Computed values

## CdPb4Se5 in I4/mmm
GFN1-xTB (tight binding) results
min. optical phonon freq. at Γ (imag. as negative): 22.00 cm⁻¹

## In5P2As3 in C2
r2SCAN results
calculated lowest direct bandgap: 0.452 eV
measured: In5P2As3 (alloy, F-43m): band gap 0.79 eV (film, 77 K, photoluminescence)

## TiZn in P-6m2
PW91 results
DOS within ~0.2 eV of E_F: 0.623 states/eV per atom
avg. Fermi velocity v_F: 3.614 10⁵ m/s

## TiCl4 in P2/c
PBE+D3(BJ) results
remark: without LO-TO splitting
top zone-centre optical mode: 442 cm⁻¹

## calcium chromite in Imma
PBEsol results
min. optical phonon freq. at Γ (imag. as negative): 142.5 cm⁻¹

## tetragonal bismuth iron oxide, at 2 GPa
HSE06 results
largest on-site spin moment: 4.080 μB
measured: BiFeO3 (R3c) at ambient pressure: ordered moment 3.75 μB (for Fe)

## YAlO3 in R3m
r2SCAN results
remark: doubtful: it includes the strain energy of another functional's geometry
formation energy per atom: -2.89 eV/atom
measured: YAlO3 (perovskite, Pnma): formation enthalpy -1813.4 kJ/mol (298 K)

## GePt2Si in Pmn21
PBE results
remark: doubtful: it includes the strain energy of another functional's geometry
formation energy per atom: -0.56 eV/atom

## HfN6Ta5 in P-6m2
AM05 results
DOS within ~0.4 eV of E_F: 0.210 states/eV per atom

## MoW3 in P2/m
PBE results
volume per atom: 16.0 Å3/atom

## Ag2Al2Co in R-3m, spins alternating (11-20) planes
LAK results
remark: doubtful: it includes the strain energy of another functional's geometry
energy relative to the ferromagnetically initialized state: 14.62 meV per Co atom

## NaAu4Bi2 in R-3m
WC results
remark: doubtful: it includes the strain energy of another functional's geometry
formation energy per atom: -0.05 eV/atom

## Mo3N4W in P3m1, P3m1 order with 6% unlike pairs
PBEsol results
DOS within ~0.4 eV of E_F: 0.383 states/eV per atom

## As6In8PSb in Pmm2
r2SCAN+rVV10 results
remark: doubtful: the gap is so narrow that the bands may be crossed or inverted
calculated lowest direct bandgap: 0.072 eV

## ISbSi in P3m1
rev-vdW-DF2 results
volume per atom: 28.8 Å3/atom

## CdMg2O3 in Immm, +3% biaxial strain in the (001) plane
PBEsol results
hole conductivity effective mass (directional harmonic mean): 1.166 mₑ
E_strained − E_unstrained: 16.80 meV per atom
mean biaxial stress (tension positive): 8.293 GPa

## CuPt-ordered GaInSb2, -0.8% biaxial strain in the (0001) plane
PET-MAD-S 1.6 (machine-learned potential) results
min. optical phonon freq. at Γ (imag. as negative): 40.32 cm⁻¹

## Ge2N4Si in Cc, -1% uniaxial strain along [010]
PET-MAD-S 1.6+D3(BJ) (machine-learned potential) results
volume per atom: 10.5 Å3/atom

## PtAl5 in P4/mmm
PBEsol results
volume per atom: 15.6 Å3/atom

## Al2PSb in R3m, at 6 GPa
PET-OMat-S (machine-learned potential) results
remark: without LO-TO splitting
top zone-centre optical mode: 445 cm⁻¹

## chalcopyrite AGS
PBEsol results
C33: 85.58 GPa
C44: 26.97 GPa
Poisson's ratio ν_H in the Hill approximation: 0.363
polycrystalline longitudinal sound velocity: 4.609 km/s
transverse sound velocity v_t of the polycrystalline aggregate: 2.138 km/s
θ_D from the mean sound velocity: 260.0 K
measured: C33 75.8 GPa (tetragonal, single crystal, 298 K), C44 24.1 GPa (tetragonal, single crystal, 298 K), Poisson's ratio 0.37, Debye temperature 255 K (single crystal)

## S2Se2VW in P3m1
vdW-DF-cx results
DOS within ~0.2 eV of E_F: 0.267 states/eV per atom
spin polarisation of the electronic states near the Fermi level: -42.91 %
largest on-site spin moment: 0.830 μB

## cadmium dichloride in R-3m
r2SCAN+D3(BJ) results
remark: without LO-TO splitting
top zone-centre optical mode: 234 cm⁻¹

## Ca2InVO6 in P4/mmm
PBEsol results
volume per atom: 12.3 Å3/atom

## LuO7ScSi2 in C2, +3% biaxial strain in the (001) plane
vdW-DF-cx results
remark: doubtful
effective mass of electrons: 1.21 mₑ

## MgSn3 in Cmmm
PBE+D3(BJ) results
remark: doubtful: the k-mesh, or the interpolation on it, may be too coarse
DOS within ~0.2 eV of E_F: 0.505 states/eV per atom
avg. Fermi velocity v_F: 9.004 10⁵ m/s

## Ca2HfO6Sn in P4/mmm
PBE results
remark: doubtful
hole conductivity effective mass (directional harmonic mean): 1.408 mₑ

## MgLaYO4 in I4mm, at 2 GPa
r2SCAN results
length of lattice vector a: 3.811 Å
lattice parameter c: 12.13 Å
D_calc: 5.959 g/cm3
average nearest-neighbor distance: 2.067 Å
shortest Mg–X distance (X in the first shell): 1.905 Å
largest Mg–ligand distance in the first coordination shell: 2.293 Å

## Ta2Nb4AsP5 in Cm, -1% uniaxial strain along [010]
PBEsol results
E_strained − E_unstrained: 1.097 meV per atom
tension-positive uniaxial stress: -2.397 GPa

## GaHg in P213
PET-OMAD-S (machine-learned potential) results
formation energy per atom: 0.06 eV/atom

## InN7Sc6 in C2/m, +2.25% shear strain between [010] and [100]
PBE results
average nearest-neighbor distance: 2.213 Å
shortest In–X distance (X in the first shell): 2.267 Å
largest In–ligand distance in the first coordination shell: 2.362 Å

## In3Ga3Al2N8 in Cm, +3% biaxial strain in the (100) plane
LDA results
calculated energy gap: 0.82 eV